First-principles data

Ba₂La₂CuGa₃ in Pmm2 was studied in r²SCAN+rVV10, where its net magnetization equals 0.00 μB/atom. Within r²SCAN+rVV10, PbTh₃Si₄O₁₆ in C222 is found to have an average volume per atom of 13.0 Å3/atom. Within r²SCAN+rVV10, KSnP in P63mc is found to have an enthalpy of formation of -0.47 eV atom⁻¹. Rb₅GdO₄ in P2₁/m was studied in r²SCAN, where its enthalpy of formation equals -1.78 eV atom⁻¹. Within r²SCAN, the (100) surface of ZrMo3 in Pm-3n is found to have a γ_surf of 2.10 J m-2. Os₃Ir on the Os(0001) substrate at a temperature of 150 °C and a pressure of 100 Pa was studied in our DFT code (PBE), where its lowest second-layer exchange energy equals 0.66 eV, its activation barrier for the O + H reaction equals 1.55 eV, its activation barrier for OH + H equals 0.69 eV and its log10(time to clean [s]) equals 4.65. Hf₂GeO₆ in I4₁/a was studied in an optimally tuned hybrid (PBE-based), where its tuned amount of Fock exchange in the short range equals 27.2 % and its WF spread Ω for the orbital used to tune the hybrid equals 1.12 Å². InP:Mg (25% GaP, [Mg] = 10^19.25 cm⁻³, growth temperature 725 °C, anion share 1) was studied in VASP (PBEsol with hybrid band edges) (remark: in holes, at the solubility limit), where its log₁₀ of the upper limit on doping in cm⁻³ equals 16.68. Within r²SCAN+rVV10, the YPt₃S₄(310) surface in Pm3̄n (another cut) is found to have a γ_surf of 1.31 J m-2. NdRhGe3 in I4mm was studied in r²SCAN, where its enthalpy of formation equals -0.74 eV atom⁻¹. RaPb₃ in Pm3̄m was studied in r²SCAN+rVV10, where its enthalpy of formation equals -0.35 eV atom⁻¹. anhydrite II (CaSO₄) was studied in r²SCAN+rVV10, where its average volume per atom equals 12.5 Å3/atom. In the lab, it shows a volume of 12.73 Å³/atom (diffraction).